compound, symmetry, theory, remark, result, measured
monoclinic magnesium vanadium oxide MgV₈O₂₀, No. 6, hybrid DFT (HSE06), -, calculated min. direct gap 0.84 eV, -
monoclinic copper cadmium aluminum telluride CuCdAlTe₃, No. 8, hybrid DFT (HSE06), -, calculated min. direct gap 1.52 eV; calculated band gap with SOC 1.36 eV, -
CdInAsS, R3m, HSE06+D3, -, calculated min. direct gap 1.00 eV; ρ 5.34 g/cm^3; decomposition energy (negative if stable) 22 meV/atom, -
rhombohedral sodium samarium selenide NaSmSe₂, No. 166, hybrid DFT (HSE06), 4f levels left out, calculated min. direct gap 3.47 eV, -
zircon (O₄SiZr), -, hybrid DFT (HSE06), -, calculated min. direct gap 6.77 eV; calculated band gap with SOC 6.49 eV; ρ 4.66 g/cm^3, "band gap = 6.5 eV (body-centred tetragonal, approximate), density = 4.68 g/cm³ (zircon, theoretical density)"
cubic strontium osmium oxide Sr₄Os₆O₁₉, No. 197, hybrid DFT (HSE06), -, calculated min. direct gap 1.23 eV, -
tetragonal perovskite NaO₃Ta, -, hybrid DFT (HSE06), -, calculated min. direct gap 4.16 eV; ρ 7.03 g/cm^3; decomposition energy (negative if stable) 6 meV/atom, "NaO3Ta (Pnma): density = 7.127 g/cm³ (single crystal); NaO3Ta (perovskite, Pnma): band gap = 4.0 eV (approximate)"
Hg3GeO4, P1, r2SCANh, -, calculated min. direct gap 3.59 eV; calculated band gap with SOC 3.10 eV; ρ 8.19 g/cm^3; decomposition energy (negative if stable) 42 meV/atom, -
monoclinic FLi₄O₄V, No. 4, hybrid DFT (HSE06), -, calculated min. direct gap 5.88 eV, -
MnReF6, R-3, r2SCAN+U, -, calculated min. direct gap 3.60 eV; calculated band gap with SOC 2.24 eV, -
triclinic bismuth oxide Bi₄O₇, No. 2, hybrid DFT (HSE06), -, calculated min. direct gap 2.28 eV, band gap = 1.89 eV (optical gap quoted from earlier work)
tetragonal BeCu₂SiTe₄, No. 121, r2SCAN+rVV10, -, calculated min. direct gap 0.53 eV, -
triclinic copper mercury manganese oxide CuHgMn₂O₆, No. 2, HSEsol, -, calculated min. direct gap 2.62 eV; calculated band gap with SOC 2.62 eV; ρ 7.52 g/cm^3; decomposition energy (negative if stable) 34 meV/atom, -
KBO2, R-3c, hybrid DFT (HSE06), -, calculated min. direct gap 5.98 eV, -
orthorhombic barium manganese titanium oxide Ba₂MnTiO₅, No. 46, r2SCANh, -, calculated min. direct gap 2.59 eV; ρ 5.81 g/cm^3; decomposition energy (negative if stable) 41 meV/atom, -
orthorhombic rubidium magnesium telluride Rb₂MgTe₂, No. 72, hybrid DFT (HSE06), -, calculated min. direct gap 3.32 eV, -